Computed values

YbBr2 (Pnnm) by TASK (remark: 4f levels left out) -> calculated electronic band gap 6.88 eV
LiAlSe2 (lithium aluminum diselenide) (Pna21, no. 33), (0 1 0)-oriented surface, 16.5 Å film by HSE06 -> calculated electronic band gap 4.01 eV [lab value: bulk LiAlSe2 (Pna21): band gap = 3.6 eV (powder, optical band gap)]